Computed values

Formula; Symmetry; System; observed; Functional; Result
RhCo₄Ni; #156; -; -; PET-OMat-S (machine-learned potential); average volume per atom 12 Å3/atom
Zr₂VN; #194; on the lattice of Zr2AlN; -; r²SCAN; "density of states within about 0.2 eV of the Fermi energy 0.571 states/eV per atom; spin polarisation near the Fermi level -8.25 %; largest on-site spin moment 1.750 Bohr magnetons"
cubic BaTiO₃; -; -; volume 12.86 Å³/atom (diffraction); CHGNet 0.3.0 (machine-learned potential); average volume per atom 13 Å3/atom
ordered Sc₀.₅Al₀.₅N; #156; +0.75% uniaxial strain along [0001]; -; SevenNet-l3i5+D3(BJ) (machine-learned potential); "E_strained − E_unstrained 0.262 meV per atom; uniaxial stress (tension positive) 0.931 GPa"